First-principles data

## SrMgSn2Se4 in #74, Imma-type order, 46% pairs of dissimilar atoms
PET-OMAD-S (machine-learned potential) results
total energy with respect to the P2/m-ordered phase: -0.075 meV atom⁻¹

## AuBiTe in C2/c
r²SCAN results
K0: 31 GPa

## C20H10Br8O4 in P-1
HSE06+D3(BJ) results
remark: doubtful: it includes the strain energy of another functional's geometry
formation energy per atom: -0.15 eV/atom

## ScNbZr6 in #187
PET-OMat-S (machine-learned potential) results
Hill-averaged shear modulus GH: 34.19 GPa
modulus of elasticity (Hill average): 91.26 GPa
elastic stiffness constant C11: 136.1 GPa
elastic stiffness constant C12: 68.73 GPa
elastic stiffness constant C13: 62.51 GPa
elastic stiffness constant C33: 171.9 GPa

## LaAg2AlPb in #107, I4mm-type order, 100% pairs of dissimilar atoms
PBEsol results
mean atomic volume: 22.9 Å^3/atom

## Co5Pd in #123, +1.5% (110) biaxial strain
EAM (force field) results
strain energy Es: 2.570 meV atom⁻¹
average of the two in-plane principal stresses (tension taken as positive): 2.191 GPa

## SrCuSF in #129
PBEsol results
mean atomic volume: 16.3 Å^3/atom
experiment: volume = 16.94 Å³/atom (diffraction)

## Sr3CaAu6Ag2 in #22, at 2 GPa
BLYP results
electronic DOS in a window of about ±0.4 eV centered on the Fermi energy: 0.351 states/eV per atom

## Mg4Pd3In in #123, uniaxial [001] strain of -2.4%
r²SCAN results
mean atomic volume: 17.0 Å^3/atom

## Na2Li2MgZnTe4 in #8, uniaxial [010] strain of +3.6%
r²SCAN+rVV10 results
mean atomic volume: 27.1 Å^3/atom

## Hf2Ge in #140, uniaxial [110] strain of +1.5%
HSE06 results
electronic DOS in a window of about ±0.2 eV centered on the Fermi energy: 0.335 states/eV per atom
strain energy Es: 2.688 meV atom⁻¹
uniaxial stress (tension positive): 3.169 GPa

## TaNbI6Br2 in C2, +0.75% uniaxial strain along [010]
rVV10 results
strain energy Es: 0.371 meV atom⁻¹
uniaxial stress (tension positive): 0.455 GPa

## Nb11Ru in Immm
MACE-MPA-0 (machine-learned potential) results
remark: without LO-TO splitting
maximum zone-center phonon frequency (no LO-TO splitting): 225 cm⁻¹

## CaCoF5 in C2/m
r²SCAN results
theoretical band gap Eg: 1.28 eV

## D023 MnPd3 in #139, -1% (100) biaxial strain
r²SCAN results
electronic DOS in a window of about ±0.2 eV centered on the Fermi energy: 0.702 states/eV per atom
spin polarisation in the vicinity of the Fermi level: -30.50 %
largest local spin magnetic moment μ_spin: 4.177 Bohr magnetons
strain energy Es: 1.399 meV atom⁻¹
average of the two in-plane principal stresses (tension taken as positive): -1.600 GPa
experiment: unstrained MnPd3 (tetragonal, I4/mmm): ordered moment = 4.1 μB (for Mn, 77 K)

## TaFeN4 in #18
PET-OMat-S (machine-learned potential) results
remark: without LO-TO splitting
maximum zone-center phonon frequency (no LO-TO splitting): 976 cm⁻¹

## KNaZnCdSbAs in P3m1
HSE06 results
theoretical minimum direct band gap: 0.799 eV
optical transition energy (median): 3.570 eV

## Sc6O in P-31m
SevenNet-l3i5 (machine-learned potential) results
remark: without LO-TO splitting
maximum zone-center phonon frequency (no LO-TO splitting): 443 cm⁻¹

## MgZn2SeTe2 in P3m1
mBJ results
average electron effective mass: 0.21 m_0

## FeCoPtNi in #10, +2% biaxial strain in (100), no Poisson relaxation
PET-OMat-S (machine-learned potential) results
strain energy Es: 13.39 meV atom⁻¹
average of the two in-plane principal stresses (tension taken as positive): 8.228 GPa

## Hf3Te2 in #139, uniaxial [100] strain of +1.5%
rVV10 results
electronic DOS in a window of about ±0.2 eV centered on the Fermi energy: 0.528 states/eV per atom
strain energy Es: 1.327 meV atom⁻¹
uniaxial stress (tension positive): 1.293 GPa

## Sb2AlPAs2 in #156, at 3 GPa
r²SCAN results
ρ: 4.593 g/cc
average nearest-neighbor distance: 2.517 Å
⟨d⟩ from the Sb site to its 4 NNs: 2.823 Å

## Cu3Mo13 in #38
r²SCAN+SOC results
electronic DOS in a window of about ±0.4 eV centered on the Fermi energy: 0.767 states/eV per atom

## kotulskite (PdTe) in P63/mmc
r²SCAN results
K0: 105 GPa